First-principles data

- 2H-WTe2 (P63/mmc), sheet, 1 layer: GGA-PBE ionisation energy 4.67 eV
- Ga2AlP3 (No. 119), (100) surface, slab thickness = 5.8 Å: GGA-PBEsol ionisation energy 5.50 eV
- KO3Br, (11-20)-oriented slab, film thickness ~12 Å: PBE0@PBE ionisation energy 7.94 eV
- TiGeO4 (No. 65), (010) surface, slab thickness = 9.6 Å: HSE06 ionisation energy 8.56 eV
- Na3Ag2Cl5 (Immm), (010) surface, 5.5 Å film: GGA-PBEsol ionisation energy 5.32 eV
- α-cristobalite germania, (001) surface, slab thickness = 7.3 Å: GGA-PBE ionisation energy 8.09 eV
- ordered GaP0.5As0.5 (No. 156), (11-20) surface, slab thickness = 5.9 Å: HSE06@PBE ionisation energy 5.84 eV
- tin dioxide (No. 186), nanosheet, 2 monolayers: HSE06@PBE (remark: doubtful) ionisation energy 9.60 eV [expt.: SnO2 (rutile, P42/mnm): ionisation energy 8.5 eV]
- orthorhombic barium hydride, (100) surface, slab thickness = 16.6 Å: r²SCAN ionisation energy 4.96 eV
- PbSnSSe (No. 160), (11-20) surface, slab thickness = 4.2 Å: vdW-DF-cx ionisation energy 4.77 eV
- γ-indium monoselenide (No. 160), nanosheet, 2 monolayers: PBE+D3(BJ) ionisation energy 5.63 eV
- thallium arsenic selenide (No. 160), (11-20) surface, slab thickness = 9.7 Å: revPBE ionisation energy 4.41 eV
- AlB3N3P (No. 8), (010) surface, slab thickness = 7.0 Å: GGA-PBE ionisation energy 5.03 eV
- 2H-silicon carbide, (10-10) surface, H-passivated thin film, t = 13.3 Å: LDA ionisation energy 5.12 eV
- BiSb3SeTe5 (No. 8), nanosheet, 2 monolayers: PBE+D3(BJ) ionisation energy 4.75 eV
- ZnHgSSe (P3m1), (11-20) surface, 8.3 Å film: PBE+D3(BJ) ionisation energy 5.85 eV
- 3R-molybdenum disulphide, nanosheet, 2 monolayers: LDA (remark: doubtful) ionisation energy 5.56 eV [expt.: MoS2 (2H monolayer, P63/mmc): ionisation energy 6.02 eV (monolayer, UPS)]
- Ga2NAs (R3m), (11-20) surface, 7.2 Å film: GGA-PBEsol ionisation energy 4.60 eV
- zinc-blende aluminum nitride, (110) surface, slab thickness = 12.4 Å: LAK ionisation energy 5.85 eV [expt.: AlN (P63mc): ionisation energy 9.5 eV (air-exposed epitaxial film, unchanged after sputter and anneal, synchrotron ARUPS)]
- lithium hydride (No. 225), (001) surface, slab thickness = 22.1 Å: r²SCAN ionisation energy 4.30 eV
- K4HgP2 (No. 166), (11-20) surface, slab thickness = 11.2 Å: GGA-PBE ionisation energy 2.67 eV
- SbBr3 (C2/m), sheet, 1 layer: PBE+D3(BJ) ionisation energy 6.66 eV
- YCN (No. 12), (010) surface, slab thickness = 7.4 Å: HSE06 ionisation energy 3.29 eV
- In3Se2S (No. 8), nanosheet, 1 monolayer: rev-vdW-DF2 ionisation energy 6.16 eV